With r2SCAN meta-GGA, we obtain for Al1 Fe1 Ni1 Ti1 in F-43m, cubic (+3% isotropic strain within the (001) plane) an atomic volume of 12.9 Å³/atom.
Calculations on Au3 Cr1 in Pm-3m, cubic with HSE06 hybrid DFT yield an atomic volume of 17.2 Å³/atom.
With DFT (PBEsol), we obtain for Ti in Pm-3n an atomic volume of 16.7 Å³/atom. Experimentally, Ti (P63/mmc) has a volume of 17.64 Å³/atom (diffraction).
With HSE06 hybrid DFT, we obtain for NbZnPt2 in P4/mmm an atomic volume of 15.4 Å³/atom.
With r2SCAN meta-GGA, we obtain for Cd4 S3 Se2 Te1 Zn2 in P1, triclinic an atomic volume of 25.8 Å³/atom.
With PET-OMat-S (machine-learned potential), we obtain for Mo1 Nb6 Pt3 W2 in Immm, orthorhombic an atomic volume of 17.1 Å³/atom.
With r2SCAN+SOC, we obtain for Pt3Al in Pm-3m an atomic volume of 14.7 Å³/atom.
Calculations on H1 N2 Sr2 in C2/c, monoclinic with DFT (PBEsol) yield an atomic volume of 17.5 Å³/atom.
Calculations on Au2 La1 Si2 in I4/mmm, tetragonal with WC yield an atomic volume of 19.3 Å³/atom. In experiments on it, the volume is 19.15 Å³/atom (diffraction).
With MACE-MPA-0 (machine-learned potential), we obtain for Cl1 Cs1 K1 O2 in Cm, monoclinic an atomic volume of 29.2 Å³/atom.
Calculations on InGeI2Br in Cm with DFT (PBEsol) yield an atomic volume of 34.2 Å³/atom.
Calculations on Lu1 Mo5 in P4/mmm, tetragonal with PET-OMAD-S (machine-learned potential) yield an atomic volume of 16.6 Å³/atom.
Calculations on Ca4 Hg1 Pd4 Zn1 in C2/m, monoclinic with PET-OMat-S (machine-learned potential) yield an atomic volume of 22.6 Å³/atom.
Calculations on rock-salt InN in Fm-3m, cubic with r2SCAN meta-GGA yield an atomic volume of 12.6 Å³/atom. In experiments on InN (P63mc), the volume is 15.39 Å³/atom (diffraction).
Calculations on B1 Ge1 Ta2 in P6<sub>3</sub>/mmc, hexagonal with DFT-LDA yield an atomic volume of 14.1 Å³/atom.
Calculations on O2 Zr1 in Pca2<sub>1</sub>, orthorhombic with PET-OMat-S (machine-learned potential) yield an atomic volume of 11.6 Å³/atom. Experimentally, O2 Zr1 (Pca21) has a volume of 11.28 Å³/atom (diffraction).